Calculated properties

Crystal, Symmetry, System, Method, Remark, Result, observed
W4Se7Te, "P3m1, trigonal", +3% biaxial strain parallel to (0001), PBE+D3(BJ), -, volume 21 Å³ per atom, -
low quartz (silicon(IV) oxide), -, -, HSE06@PBE, -, computed band gap 7.7 eV, "band gap 8.9 eV (hexagonal, direct)"
Ge2SbGaS5, P3m1, -, rev-vdW-DF2, doubtful: the gap is so narrow that the bands may be inverted, mean electron mass 0.26 electron masses, -
FeCoB, "Fmmm, orthorhombic", +1.6% biaxial strain parallel to (100), GGA-PBEsol, -, net moment 0.9 μB per atom, -
HfZr3C2N2, "Cm, monoclinic", "under biaxial strain of -4.5% in the (001) plane, other dimensions fixed", LDA, -, mean distance to the nearest neighbour 2.185 Å; shortest distance from C to its first shell of neighbours 2.175 Å; longest distance from C to its first shell of neighbours 2.271 Å, -
Hf2ZrC2N, "P3m1, trigonal", +1.2% biaxial strain parallel to (0001), SCAN, -, density of states within about 0.2 eV of the Fermi level 0.161 states/eV per atom, -
Zr3Ti3C2N4, Cm, -, GGA-PBEsol, -, volume 11 Å³ per atom, -
bulk Janus 3R-MoSSe, -, under uniaxial strain of -2% in the [11-20] direction, PBE+D3(BJ), -, "hole mass (harmonic mean over directions) 0.813 m_e; energy relative to the unstrained cell 4.852 meV/atom; uniaxial stress, positive in tension -4.209 GPa", -
ZnInAl, "P4mm, tetragonal", -, GGA-PBEsol, -, volume 20 Å³ per atom, -
ZrTi2SnTe8, "C2/m, monoclinic", -, PBE+D3(BJ), -, density of states within about 0.4 eV of the Fermi level 0.520 states/eV per atom, -
VSnS4, "Cmmm, orthorhombic", 2 GPa, GGA-PBEsol, -, volume 20 Å³ per atom, -
Hf4TiB5, "Immm, orthorhombic", -, r²SCAN, -, energy of formation -0.4 eV per atom, -
TaSi4C3Ge2, "R3m, rhombohedral", -, GFN1-xTB (tight binding), -, density of states within about 0.2 eV of the Fermi level 0.429 states/eV per atom, -
PdNi3SiGe3, "Pm, monoclinic", -, PET-OMat-S (machine-learned potential), -, bulk modulus 134 GPa, -
In3PAs2, "P3m1, trigonal", +3% biaxial strain parallel to (0001), HSE, "doubtful: the step to a band edge, which was taken from another method's bands, may not hold here", computed smallest direct gap 0.202 eV, "unstrained In3PAs2 (alloy, F-43m): band gap 0.7 eV (0 K, transmission edge and photoluminescence)"
LuTiAl2O6, "P4/mmm, tetragonal", -, GGA-PBE, -, energy of formation -2.7 eV per atom, -
In3GaP4, "Cm, monoclinic", under uniaxial strain of +0.5% in the [001] direction, HSE06@PBE, -, computed smallest direct gap 1.284 eV, "In0.75Ga0.25P (P63mc): band gap 1.6 eV (nanostructure, 10 K, photoluminescence assigned to band-to-band emission)"
Cd2SSe, "P-4m2, tetragonal", -1.2% biaxial strain parallel to (001), PBE+rVV10L, -, hole mass (harmonic mean over directions) 0.191 m_e, -
Ta5Nb, "P2/m, monoclinic", under uniaxial strain of -1.2% in the [001] direction, GGA-PBEsol, -, lattice constant a 2.845 Å; lattice constant b 4.664 Å; lattice constant c 7.950 Å; density 15.71 g/cm³; mean distance to the nearest neighbour 2.804 Å; shortest distance from Ta to its first shell of neighbours 2.801 Å, -
SrMn2As2, P-3m1, +2% biaxial strain in the (0001) plane, PET-OMat-S (machine-learned potential), not the ground state, "energy relative to the unstrained cell 3.616 meV/atom; mean in-plane stress, positive in tension 1.346 GPa", -
CoGe (cobalt monogermanide), "P213, cubic", cell parameters taken from CoSi, GGA-PBE, -, mean distance to the nearest neighbour 2.319 Å; mean distance from the Ge site to its 13 nearest neighbours 2.545 Å, -
NaCl-type barium monoselenide, -, under uniaxial strain of +3.6% in the [111] direction, r²SCAN, -, volume 37 Å³ per atom, unstrained BaSe (Fm-3m): volume 35.94 Å³/atom (diffraction)
Cs2O6BrCl, Cm, -, PBE0@PBE, -, computed band gap 6.4 eV, -
CaSrTi2O6, P4/mmm, -, mBJ, -, mean electron mass 0.75 electron masses, -
SrSnS3, "R3m, rhombohedral", 6 GPa, HSE06@PBE, -, computed band gap 0.9 eV, -
CeB3C3, "R3m, rhombohedral", +3% biaxial strain parallel to (0001), GGA-PBEsol, -, "largest spin moment on one atom 0.240 μB; energy relative to the unstrained cell 7.417 meV/atom; mean in-plane stress, positive in tension 3.538 GPa", -
SrCoAsO5, "C2, monoclinic", -, PBE+U, -, lattice constant a 12.74 Å; lattice constant b 7.465 Å; lattice constant c 7.399 Å; β of the conventional cell 90.10 °, -
MoReSe4, "P21/m, monoclinic", -, r2SCAN+rVV10, doubtful: it includes the strain energy of another functional's geometry, energy of formation -0.5 eV per atom, -
Hf2WMo2C5, "R-3m, rhombohedral", -1% biaxial strain parallel to (0001), PET-OMat-S (machine-learned potential), -, "energy relative to the unstrained cell 3.472 meV/atom; mean in-plane stress, positive in tension -5.055 GPa", -
SnZrWS6, P3m1, -, LDA, doubtful: it includes the strain energy of another functional's geometry, energy of formation -0.9 eV per atom, -
Ag2SrTa2Te7, "I4/mmm, tetragonal", -, GGA-PBEsol, -, density of states within about 0.4 eV of the Fermi level 0.490 states/eV per atom, -
NbSn2S6, "P-3m1, trigonal", 6 GPa, rVV10, -, lowest optical phonon at the zone centre (negative if imaginary) 41.27 cm⁻¹, -